{"compound": "VCoPb2O6", "space_group": "Pmm2", "method": "RPBE", "max. atomic spin moment m_s [μB]": 2.832}
{"compound": "Mo2Nb3CN4", "space_group": "Amm2", "method": "SevenNet-0 (machine-learned potential)", "formation energy per atom [eV per atom]": -0.61}
{"compound": "cubic cesium lead bromide", "method": "PBEsol+D3", "bulk modulus [GPa]": 26, "experiment": "CsPbBr3 (orthorhombic perovskite, Pnma): bulk modulus = 17.5 GPa (300 K, high-pressure synchrotron powder XRD)"}
{"compound": "TaHgSeS2", "system": "two-dimensional structure", "method": "DFT (PBE)", "E_vac − E_VBM [eV]": 6.05}
{"compound": "wurtzstannite CZTS", "method": "DFT (PBE)", "formation energy per atom [eV per atom]": -0.45, "experiment": "Cu2ZnSnS4 (I-4): formation enthalpy = -467.6 kJ/mol"}
{"compound": "orthorhombic NiGe", "space_group": "Pnma", "system": "-2% biaxial strain in the (001) plane", "method": "DFT-LDA", "DOS within ~0.2 eV of E_F [states/eV per atom]": 0.337}
{"compound": "MnB2SnO6", "space_group": "R-3", "method": "DFT (r2SCAN)", "magnetic moment [Bohr magnetons per atom]": 0.00, "experiment": "saturation moment per atom = 0.502 μB (powder, in a saturating field, 1.8 K, saturation magnetization in fields up to 14 T)"}
{"compound": "InAl3O6", "space_group": "R3", "system": "+1.5% biaxial strain in the (11-20) plane", "method": "SevenNet-0+D3(BJ) (machine-learned potential)", "energy difference ΔE with respect to the unstrained lattice [meV per atom]": 4.649, "mean in-plane stress σ_∥ (positive = tensile) [GPa]": 5.108}
{"compound": "fluorite-type cobalt disilicide", "system": "-1% uniaxial strain along [111]", "method": "DFT (PBEsol)", "lowest optical-branch frequency at the BZ center (negative for an imaginary mode) [1/cm]": 342.0}
{"compound": "VCdCu5O6", "space_group": "Cc", "method": "PBE+U", "formation energy per atom [eV per atom]": -1.15}
{"compound": "NaCl-type aluminum antimonide", "method": "DFT (PBEsol)", "calculated density [g/cm³]": 5.334, "mean NN distance [Å]": 2.850, "cell length a [Å]": 5.700, "average distance from the Al site to its 6 nearest neighbors [Å]": 2.850, "experiment": "AlSb (sphalerite, F-43m): density = 4.218 g/cm³"}
{"compound": "InLiCl4", "system": "two-dimensional structure", "method": "DFT (PBE)", "remark": "without LO-TO splitting", "top zone-centre optical mode [1/cm]": 331}
{"compound": "GaAlNP", "space_group": "Pmc21", "system": "+0.75% biaxial strain in the (001) plane", "method": "DFT (r2SCAN)", "calculated energy gap [eV]": 0.53}
{"compound": "GaSc5YN7", "space_group": "Cm", "method": "DFT (PBEsol)", "remark": "doubtful: the gap is so narrow that the bands may be inverted", "average electron effective mass [m_0]": 0.24}
{"compound": "Mg4SeTe3", "space_group": "P3m1", "system": "-1% biaxial strain in the (0001) plane", "method": "DFT (PBE)", "remark": "without LO-TO splitting", "top zone-centre optical mode [1/cm]": 298}
{"compound": "Co7Cu", "space_group": "P4/mmm", "system": "-1.5% biaxial strain in the (001) plane", "method": "DFT-LDA", "DOS within ~0.2 eV of E_F [states/eV per atom]": 1.174, "near-E_F spin polarization [%]": -69.65, "max. atomic spin moment m_s [μB]": 1.642}